First-principles data

compound & symmetry & system & measured & functional & remark & result \\
\hline
SiO$_2$ & P1 & - & SiO2 (phase not stated): band gap 9.0 eV (300 K) & HSE06@PBE & - & calculated width of the largest electronic gap close to E$_F$ 7.474 eV; calculated gap between the highest occupied and lowest unoccupied levels 7.474 eV \\
SnGeSi$_2$O$_8$ & Cmm2 & $\mathrm{Sn_{Si}}^{0}$ (site 2 of 2), cell size N$_{atoms}$ = 24 & - & HSE06@PBE & - & calculated width of the largest electronic gap close to E$_F$ 4.217 eV; calculated gap between the highest occupied and lowest unoccupied levels 4.217 eV \\
Al$_3$P$_2$As & C222 & $\mathrm{Al_{i}}^{0}$, cell size N$_{atoms}$ = 24 & - & PBE+D3 & - & calculated width of the largest electronic gap close to E$_F$ 0.502 eV; calculated gap between the highest occupied and lowest unoccupied levels 0.000 eV \\
In$_2$Sc$_5$N$_7$ & C2/m & $\mathrm{S_{N}}$ (next to 6 Sc), 1/14 substitution & - & r2SCAN & - & calculated width of the largest electronic gap close to E$_F$ 1.197 eV; calculated gap between the highest occupied and lowest unoccupied levels 0.000 eV \\
α-Si3N4 & P31c & - & optical gap 5.6 eV (powder, diffuse reflectance edge) & HSE06 & - & calculated width of the largest electronic gap close to E$_F$ 6.181 eV; calculated gap between the highest occupied and lowest unoccupied levels 6.181 eV \\
ZnAlGaSe4 & I-4 & - & - & HSE06@PBE & - & calculated width of the largest electronic gap close to E$_F$ 2.880 eV; calculated gap between the highest occupied and lowest unoccupied levels 2.880 eV \\
In2GaAlS6 & R3 & neutral S vacancy (site 2 of 2), 30-atom cell & - & PBE0@PBE & doubtful & calculated width of the largest electronic gap close to E$_F$ 2.122 eV; calculated gap between the highest occupied and lowest unoccupied levels 2.122 eV \\
β-Li$_3$Sb & - & $\mathrm{V_{Sb}}^{0}$, cell size N$_{atoms}$ = 32 & undoped Li3Sb (β, Fm-3m): band gap 1.25 eV & PBEsol+D3(BJ) & doubtful: the moment doesn't fit the electron count, so bands are partly filled on this k-mesh & calculated width of the largest electronic gap close to E$_F$ 0.315 eV; calculated gap between the highest occupied and lowest unoccupied levels 0.000 eV \\
KO$_3$Br & R3m & $\mathrm{V_{O}}^{0}$, cell size N$_{atoms}$ = 45 & - & r2SCAN0 & - & calculated width of the largest electronic gap close to E$_F$ 5.120 eV; calculated gap between the highest occupied and lowest unoccupied levels 5.120 eV \\
ordered In$_2$S$_{2.5}$Se$_{0.5}$ & C2 & $\mathrm{Ge_{In}}$ (site 2 of 2), 1/16 substitution & - & r2SCAN+D3(BJ) & - & calculated width of the largest electronic gap close to E$_F$ 0.468 eV; calculated gap between the highest occupied and lowest unoccupied levels 0.000 eV \\
6H-SiC & - & $\mathrm{V_{C}}^{0}$ (site 3 of 3), cell size N$_{atoms}$ = 48 & undoped SiC (6H, P63mc): band gap 2.86 eV (300 K) & HSE06@PBE & - & calculated width of the largest electronic gap close to E$_F$ 1.159 eV; calculated gap between the highest occupied and lowest unoccupied levels 0.130 eV \\
MnSb2F12 & - & Sn substituting for Sb in a sheet, 25% Sn & - & r2SCAN & - & calculated width of the largest electronic gap close to E$_F$ 1.784 eV; calculated gap between the highest occupied and lowest unoccupied levels 0.129 eV \\
ordered Sn$_{0.5}$Ge$_{0.5}$O$_2$ & P$\bar{4}$2$_1$m & $\mathrm{Bi_{Sn}}$, 1/4 substitution & - & PBEsol & - & calculated width of the largest electronic gap close to E$_F$ 0.415 eV; calculated gap between the highest occupied and lowest unoccupied levels 0.000 eV \\
WMoS4 & P-6m2 & neutral Mo-on-W antisite, 24-atom cell & undoped WMoS4 (alloy, P63/mmc): band gap 1.4 eV (photoluminescence at ambient conditions) & PBE0@PBE & - & calculated width of the largest electronic gap close to E$_F$ 1.989 eV; calculated gap between the highest occupied and lowest unoccupied levels 1.989 eV \\
Si$_2$COS & Cc & $\mathrm{V_{O}}^{0}$, cell size N$_{atoms}$ = 30 & - & r2SCAN+rVV10 & - & calculated width of the largest electronic gap close to E$_F$ 2.231 eV; calculated gap between the highest occupied and lowest unoccupied levels 2.231 eV \\
GaP & R3m & Sn substituting for Ga, under +1.6% of biaxial strain in the (111) plane, 1 in 16 & undoped GaP (F-43m): band gap 2.26 eV (300 K) & LDA & - & calculated width of the largest electronic gap close to E$_F$ 0.748 eV; calculated gap between the highest occupied and lowest unoccupied levels 0.000 eV \\
ordered Ga$_{0.25}$Al$_{0.75}$N & P$\bar{4}$3m & $\mathrm{Se_{N}}$, 1/16 substitution & Ga0.25Al0.75N (alloy, wurtzite, P63mc): band gap 5.25 eV (film, 300 K, deep-UV photoluminescence) & HSEsol & - & calculated width of the largest electronic gap close to E$_F$ 2.748 eV; calculated gap between the highest occupied and lowest unoccupied levels 0.000 eV \\
In5P2AsSb2 & Cm & neutral Sb-on-In antisite (next to 3 P and 1 Sb), 30-atom cell & - & B3LYP & doubtful: the k-mesh, or the interpolation on it, may be too coarse & calculated width of the largest electronic gap close to E$_F$ 0.343 eV; calculated gap between the highest occupied and lowest unoccupied levels 0.343 eV \\
LuRbF$_4$ & R$\bar{3}$m & $\mathrm{Ba_{Rb}}$, 1/4 substitution & - & PBEsol & doubtful & calculated width of the largest electronic gap close to E$_F$ 6.482 eV \\
rhombohedral BaTiO3 & R3m & V substituting for Ti, 1 in 7 & undoped BaTiO3 (tetragonal, P4mm): band gap 3.2 eV (approximate) & PBEsol & - & calculated width of the largest electronic gap close to E$_F$ 1.722 eV; calculated gap between the highest occupied and lowest unoccupied levels 0.000 eV \\
HfSnS4 & P3m1 & - & - & HSE06@PBE & - & calculated width of the largest electronic gap close to E$_F$ 2.053 eV; calculated gap between the highest occupied and lowest unoccupied levels 2.053 eV \\
In3GaSe3S & P3m1 & - & - & HSE06 & - & calculated width of the largest electronic gap close to E$_F$ 1.315 eV; calculated gap between the highest occupied and lowest unoccupied levels 1.315 eV \\
AgTlTe & Pnma & - & - & mBJ & - & calculated width of the largest electronic gap close to E$_F$ 1.080 eV; calculated gap between the highest occupied and lowest unoccupied levels 1.080 eV \\
M'-TaYO$_4$ & P2/c & $\mathrm{V_{Y}}^{0}$, cell size N$_{atoms}$ = 24 & TaYO4 (P2/c): optical gap 5.1 eV (at an unstated temperature, from absorption and luminescence, on a powder) & PBE & - & calculated width of the largest electronic gap close to E$_F$ 3.217 eV; calculated gap between the highest occupied and lowest unoccupied levels 0.110 eV \\